Computed values

compound  symmetry  theory  result  observed
TlAlSiO4  Pnma  r2SCAN shifted to the HSE06 gap  long-wavelength refractive index 1.76; high-frequency dielectric constant 3.11; n(589 nm) 1.79; Δn(λ → ∞) 0.030; birefringence at 589 nm 0.034; Abbe number 36  TlAlSiO4 (phase not stated): refractive index 1.755 (at 589 nm, least principal value)
Zn3MnSe4  P-43m  r2SCAN shifted to the HSE06 gap  long-wavelength refractive index 2.44; high-frequency dielectric constant 5.93; n(589 nm) 2.61; threshold energy for direct absorption of 1 per micrometer 2.47 eV; calculated E_onset − Eg 0.05 eV; threshold energy for direct absorption of 10 per micrometer 3.66 eV  -
FeInO3  Pnma  r2SCAN+U shifted to the HSE06 gap  long-wavelength refractive index 2.24; high-frequency dielectric constant 5.04; n(589 nm) 2.35; Δn(λ → ∞) 0.048; birefringence at 589 nm 0.049; Abbe number 15  -
strontium orthotitanate  P21/c  r2SCAN shifted to the HSE06 gap  long-wavelength refractive index 1.87; high-frequency dielectric constant 3.48; n(589 nm) 1.90; Δn(λ → ∞) 0.050; birefringence at 589 nm 0.054; Abbe number 39  Sr2TiO4 (I4/mmm): electronic permittivity 4.5 (powder, infrared reflectivity fit)
BaNb3O7N  Cm  r2SCAN shifted to the HSE06 gap  long-wavelength refractive index 2.23; high-frequency dielectric constant 4.97; n(589 nm) 2.36; Δn(λ → ∞) 0.136; birefringence at 589 nm 0.251; threshold energy for direct absorption of 1 per micrometer 2.52 eV  -
Magnéli phase Ti6O11  -  r2SCAN+U shifted to the HSE06 gap  long-wavelength refractive index 2.73; high-frequency dielectric constant 7.45; n(589 nm) 1.97; Δn(λ → ∞) 0.771; birefringence at 589 nm 0.790; threshold energy for direct absorption of 1 per micrometer 1.20 eV  -
hexagonal barium bromide  -  r2SCAN+rVV10 shifted to the HSE06 gap  long-wavelength refractive index 1.88; high-frequency dielectric constant 3.54; n(589 nm) 1.92; Δn(λ → ∞) 0.020; birefringence at 589 nm 0.022; Abbe number 34  BaBr2 (Pnma): refractive index 1.793 (at 589 nm)
C7H11NOS  P-1  r2SCAN+rVV10 shifted to the HSE06 gap  long-wavelength refractive index 1.71; high-frequency dielectric constant 2.92; n(589 nm) 1.73; Δn(λ → ∞) 0.075; birefringence at 589 nm 0.081; Abbe number 49  -